Computed values

crystal	space group	case	method	remark	result	expt.
HZO (HfZrO4)	P-4m2	neutral O monovacancy (next to 2 Zr), calculated in a cell of 24 atoms	r²SCAN	-	theoretical widest gap in the density of states around EF 2.978 eV; theoretical E_LUMO − E_HOMO 1.410 eV	-
SiGe	P1	neutral Ge vacancy (site 4 of 4), 32-atom cell	mBJ	-	theoretical widest gap in the density of states around EF 0.571 eV; theoretical E_LUMO − E_HOMO 0.000 eV	Si0.5Ge0.5 (alloy, amorphous): optical gap = 1.43 eV (film, hydrogenated a-Si,Ge:H, about 50 at.% Ge, magnetron sputtered, Tauc plot)
SnPtS2Se2	P3m1	-	PW91	-	theoretical widest gap in the density of states around EF 0.204 eV; theoretical E_LUMO − E_HOMO 0.204 eV	-
O3-NaRhO2	R-3m	-	PBEsol	-	theoretical widest gap in the density of states around EF 1.206 eV; theoretical E_LUMO − E_HOMO 1.206 eV	band gap = 1.8 eV (298 K, UV-vis diffuse reflectance)
Sn2S3Se	P3m1	S-site F (site 6 of 6), 1 of 18 replaced	PBE0	doubtful	theoretical widest gap in the density of states around EF 0.835 eV; net spin magnetisation per cell 0.500 μ_B; largest local magnetic moment (spin contribution) 0.053 μ_B	-
Sn3SiO8	Cmmm	neutral O vacancy (next to 3 Sn), 24-atom cell	PBE0@PBE	-	theoretical widest gap in the density of states around EF 2.865 eV; theoretical E_LUMO − E_HOMO 2.865 eV	-
WMoS4	R3m	-	HSE06@PBE	-	theoretical widest gap in the density of states around EF 1.329 eV; theoretical E_LUMO − E_HOMO 1.329 eV	Mo0.5W0.5S2 (R3m): optical gap = 1.87 eV (nanostructure, 1 layer, 295 K, reflectance contrast)
silica (SiO2)	P6_322	neutral O monovacancy (site 2 of 2), calculated in a cell of 36 atoms	r²SCAN	-	theoretical widest gap in the density of states around EF 5.924 eV; theoretical E_LUMO − E_HOMO 5.924 eV	undoped SiO2 (quartz, P3121): band gap = 9.0 eV (approximate)
phosphorus (P)	-	Sb on a lattice site in a sheet, 3.12% Sb doping	HSE06@PBE	-	theoretical widest gap in the density of states around EF 2.539 eV; theoretical E_LUMO − E_HOMO 2.539 eV	-
GeTiO3	-	Ge-site Li in a sheet, 1 of 6 replaced	HSE03	doubtful	theoretical widest gap in the density of states around EF 1.415 eV	-
Ge3Si3N8	C2	-	PBE0@PBE	-	theoretical widest gap in the density of states around EF 5.224 eV; theoretical E_LUMO − E_HOMO 5.224 eV	-
CdInAlO4	Imma	-	r²SCAN	-	theoretical widest gap in the density of states around EF 1.879 eV; theoretical E_LUMO − E_HOMO 1.879 eV	-
SnSi4C5	R3m	C-site N (site 3 of 5), 6.67% N doping	r2SCANh	-	theoretical widest gap in the density of states around EF 1.253 eV; theoretical E_LUMO − E_HOMO 0.000 eV	-
Mg4Zn3O7	R-3m	Zn-site Al (site 2 of 2), 16.7% Al doping	BLYP	-	theoretical widest gap in the density of states around EF 1.109 eV; theoretical E_LUMO − E_HOMO 0.000 eV	-
zinc telluride (ZnTe)	P6_422	Te-site Bi, 8.33% Bi doping	PBE	-	theoretical widest gap in the density of states around EF 0.378 eV; theoretical E_LUMO − E_HOMO 0.000 eV	undoped ZnTe (phase not stated): band gap = 2.26 eV (300 K, direct; zincblende and wurtzite not distinguished)
ilmenite nickel titanate	R-3	Ni-site Ga, 1 of 8 replaced	HSE06	-	theoretical widest gap in the density of states around EF 3.615 eV; theoretical E_LUMO − E_HOMO 0.216 eV; net spin magnetisation per cell 13 μ_B; largest local magnetic moment (spin contribution) 1.702 μ_B	-
GaAlB2N4	Amm2	neutral N monovacancy (next to 2 B), calculated in a cell of 32 atoms	HSE06@PBE	-	theoretical widest gap in the density of states around EF 2.395 eV; theoretical E_LUMO − E_HOMO 0.978 eV; net spin magnetisation per cell 1 μ_B; largest local magnetic moment (spin contribution) 0.064 μ_B	-
In3GaP4	P-43m	-	HSE06@PBE	-	theoretical widest gap in the density of states around EF 1.284 eV; theoretical E_LUMO − E_HOMO 1.284 eV	In0.75Ga0.25P (P63mc): band gap = 1.6 eV (nanostructure, 10 K, photoluminescence assigned to band-to-band emission)
MgZnO2	R-3m	-	PBE	-	theoretical widest gap in the density of states around EF 2.580 eV; theoretical E_LUMO − E_HOMO 2.580 eV	Mg0.5Zn0.5O (alloy): band gap = 4.5 eV (film, metastable solid solution)
Sn2GeSi7	Imm2	neutral Ge on the Si site (site 4 of 7), calculated in a cell of 30 atoms	mBJ	-	theoretical widest gap in the density of states around EF 0.444 eV; theoretical E_LUMO − E_HOMO 0.444 eV	-
Pb2SeTe	R-3m	-	HSEsol	-	theoretical widest gap in the density of states around EF 0.965 eV; theoretical E_LUMO − E_HOMO 0.965 eV	PbSe0.5Te0.5 (alloy, Fm-3m): band gap = 0.3 eV (300 K, optical gap)
Ti3SnO8	Immm	N substituting for O (site 1 of 3), 12.5% N	HSE06	-	theoretical widest gap in the density of states around EF 2.037 eV; theoretical E_LUMO − E_HOMO 2.037 eV; net spin magnetisation per cell 1 μ_B; largest local magnetic moment (spin contribution) 0.594 μ_B	-
Al3NPAs	Imm2	neutral Al on the P site, calculated in a cell of 30 atoms	HSE06	doubtful	theoretical widest gap in the density of states around EF 0.637 eV	-
MgSnSSe	R3m	Mg-site Cu, 1 of 7 replaced	LDA	-	theoretical widest gap in the density of states around EF 0.281 eV; theoretical E_LUMO − E_HOMO 0.000 eV	-
ScAl2N3	P6_3mc	neutral N monovacancy (next to 4 Al), calculated in a cell of 48 atoms	HSE06+D3(BJ)	-	theoretical widest gap in the density of states around EF 2.364 eV; theoretical E_LUMO − E_HOMO 0.202 eV; net spin magnetisation per cell 1 μ_B; largest local magnetic moment (spin contribution) 0.024 μ_B	-
K2BrCl	P4/mmm	-	PBEsol	-	theoretical widest gap in the density of states around EF 4.353 eV; theoretical E_LUMO − E_HOMO 4.353 eV	-
Sc2InAl3N6	Cm	neutral In on the Al site (site 2 of 3), calculated in a cell of 36 atoms	HSE06	-	theoretical widest gap in the density of states around EF 3.083 eV; theoretical E_LUMO − E_HOMO 3.083 eV	-
Cd4S3Te	P3m1	-	r2SCAN+D3(BJ)	-	theoretical widest gap in the density of states around EF 0.253 eV; theoretical E_LUMO − E_HOMO 0.253 eV	-
tungsten trioxide (WO3)	Pm-3m	-	HSE06@PBE	-	theoretical widest gap in the density of states around EF 2.133 eV; theoretical E_LUMO − E_HOMO 2.133 eV	WO3 (phase not stated): band gap = 2.8 eV (orthorhombic)
Mg3S2Se	P3m1	Mg-site Au (next to 3 S and 1 Se), 1 of 12 replaced	HSEsol	doubtful	theoretical widest gap in the density of states around EF 2.547 eV; net spin magnetisation per cell 1 μ_B; largest local magnetic moment (spin contribution) 0.274 μ_B	-
nickel phosphorus trisulfide (NiPS3)	C2/m	-	rev-vdW-DF2	-	theoretical widest gap in the density of states around EF 0.413 eV; theoretical E_LUMO − E_HOMO 0.413 eV	optical gap = 1.8 eV (roughly, the onset of absorption above weak d–d peaks, between 10 and 400 K, by spectroscopic ellipsometry, on a single crystal)
gamma-lithium boron nitride	-	neutral Li monovacancy (8-fold site), calculated in a cell of 24 atoms	PBEsol	doubtful	theoretical widest gap in the density of states around EF 3.580 eV	-